DFT results

ordered Ta₀.₂₅Nb₀.₇₅N in P-6m2, No. 187 by PBEsol -> near-Fermi-level density of states (DOS, window half-width ≈ 0.4 eV) 0.110 states/eV per atom
BSb in F-43m, neutral Sb vacancy, 32-atom cell by PBE+D3(BJ) -> computed highest occupied to lowest unoccupied eigenvalue gap 0.000 eV
(11-20)-oriented CaGeSi surface in R3m, No. 160, t_film = 9.8 Å by PBE -> surface energy 0.87 J m⁻²
cattierite (cobalt disulfide), (001) surface, t_film = 10.8 Å by r2SCAN -> near-Fermi-level density of states (DOS, window half-width ≈ 0.2 eV) 0.273 states/eV per atom, spin polarization near the Fermi level 99.83 %, maximum atom-resolved spin moment 1.008 μ_B
ordered CdSe₀.₅Te₀.₅ in R3m, No. 160 by LDA -> volume per atom 30.5 Å3/atom
In2GaPAs2 in P3m1, (11-20) surface, 4.2 Å film by PBEsol -> ionization potential 5.31 eV
VGe2Sb in R3m, (11-20) surface, 3.6 Å film by r2SCAN -> electron affinity (EA) 4.53 eV
(010)-oriented monoclinic KO₃Cl surface, t_film = 11.2 Å by PBE0@PBE -> computed minimum direct energy gap 7.781 eV [measured: bulk KO3Cl (P21/m): band gap = 8.0 eV (reflection and photoemission yield spectra)]